{"compound": "BiSb₃STe₅", "space_group": "Pm", "method": "r2SCAN+D3(BJ)", "theoretical E_g [eV]": 0.4}
{"compound": "NiHfZrSi₃", "space_group": "Amm2", "method": "r2SCAN", "ΔE_f [eV atom⁻¹]": -0.5}
{"compound": "Mg₆Ca₂SrN₆", "space_group": "P-31m", "method": "PBEsol", "average electronic part of the relative permittivity": 5.899, "κ_l,avg (300 K) [W/m·K]": 8.090, "lattice contribution to the thermal conductivity normal to the c axis at room temperature [W/m·K]": 8.670, "phonon thermal conductivity along the c-axis at room temperature [W/m·K]": 6.928, "mean κ_lat of the monoisotopic crystal at room temperature [W/m·K]": 8.196, "isotropically averaged refractive index n(λ → ∞)": 2.429}
{"compound": "SnCuHf₂", "space_group": "P4/mmm", "method": "SevenNet-l3i5 (machine-learned potential)", "min. optical phonon freq. at Γ (imag. as negative) [1/cm]": 50.35}
{"compound": "Fe₃Ni₂", "space_group": "Immm", "method": "MEAM (force field)", "remark": "without LO-TO splitting", "ω_max(Γ) [1/cm]": 269}
{"compound": "GaIn₅N₆", "space_group": "P31m", "method": "optB86b-vdW", "theoretical E_g [eV]": 0.0}
{"compound": "K₂H₆GeO₆", "space_group": "R-3", "method": "PBEsol", "ΔE_f [eV atom⁻¹]": -1.4}
{"compound": "half-Heusler TiPtGe", "space_group": "F-43m", "system": "+0.75% uniaxial strain along [110]", "method": "mBEEF", "mean atomic volume [A^3/atom]": 17}
{"compound": "AlGaScN₃", "space_group": "P-3m1", "method": "r2SCAN", "volumetric mass density [g/cm3]": 5.256, "⟨d_NN⟩ [angstrom]": 2.116, "lattice parameter along the a axis [angstrom]": 3.014, "lattice parameter c [angstrom]": 14.75, "⟨d⟩ from the Ga site to its 6 NNs [angstrom]": 2.127}
{"compound": "Al₄YIn", "space_group": "P-3m1", "method": "PET-OMat-S (machine-learned potential)", "min. optical phonon freq. at Γ (imag. as negative) [1/cm]": 34.66}
{"compound": "Ca3InN", "space_group": "Pm-3m", "method": "HSE06", "bulk elastic modulus [GPa]": 51}
{"compound": "Zn₂HgSeTe₂", "space_group": "Imm2", "system": "uniaxial ε_[010] = +1%, ε_⊥ = 0", "method": "HSE06", "remark": "without LO-TO splitting", "ω_max(Γ) [1/cm]": 192}
{"compound": "ordered Ba₀.₅Ca₀.₅F₂", "space_group": "Cmc2₁", "method": "r2SCAN", "min. optical phonon freq. at Γ (imag. as negative) [1/cm]": 67.59, "average electronic part of the relative permittivity": 2.183, "isotropically averaged refractive index n(λ → ∞)": 1.477}
{"compound": "CsRbK2Cl4", "space_group": "P2/m", "method": "r2SCAN", "remark": "without LO-TO splitting", "ω_max(Γ) [1/cm]": 153}
{"compound": "B₄PAsSb₂", "space_group": "R3m", "method": "PBEsol", "electron effective mass [m_e]": 0.34}
{"compound": "AlFeCo₂", "space_group": "Fm-3m", "system": "biaxial ε_∥ = -1%, (001) plane", "method": "HSE06", "mean atomic volume [A^3/atom]": 11}
{"compound": "Al₂AgLiS₄", "space_group": "I-4", "method": "HSE06", "ΔE_f [eV atom⁻¹]": -1.2}
{"compound": "Pb₅CdS₂Se₄", "space_group": "P1", "method": "PBEsol", "ΔE_f [eV atom⁻¹]": -0.5}
{"compound": "layered hexagonal MoMgN₂", "method": "PET-OMAD-S (machine-learned potential)", "remark": "without LO-TO splitting", "ω_max(Γ) [1/cm]": 792}
{"compound": "Al₃Ag₂", "space_group": "P-3m1", "method": "r2SCAN", "remark": "without LO-TO splitting", "ω_max(Γ) [1/cm]": 298}
{"compound": "LaZr3", "space_group": "P-6m2", "method": "HSE06", "elastic stiffness c13 [GPa]": 37.95, "elastic stiffness c33 [GPa]": 121.9, "elastic stiffness c44 [GPa]": 23.61, "ν (Hill average)": 0.286, "aggregate compressional wave velocity V_P [km/s]": 4.146, "polycrystalline shear wave velocity [km/s]": 2.268}
{"compound": "Al₅Mo", "space_group": "P6₃22", "method": "r2SCAN", "density of states within about 0.4 eV of the Fermi energy [states/eV per atom]": 0.183, "Voigt–Reuss–Hill shear modulus [GPa]": 106.5, "Young's modulus (Voigt–Reuss–Hill average) [GPa]": 252.5, "elastic stiffness c11 [GPa]": 259.5, "elastic stiffness c12 [GPa]": 69.76, "elastic stiffness c13 [GPa]": 61.68}
{"compound": "MgSrS₂", "space_group": "P4/mmm", "method": "HSE06", "mean atomic volume [A^3/atom]": 23}
{"compound": "α-FeBiO₃", "system": "biaxial ε_∥ = -1%, (0001) plane", "method": "LDA+U", "maximum local spin moment [μ_B]": 4.091, "expt.": "FeBiO3 (R3c): ordered moment = 3.9 μB (for Fe, give or take 0.2, including the spin that spreads onto neighbouring oxygen, at 5 K, by inelastic neutron scattering, on a single crystal)"}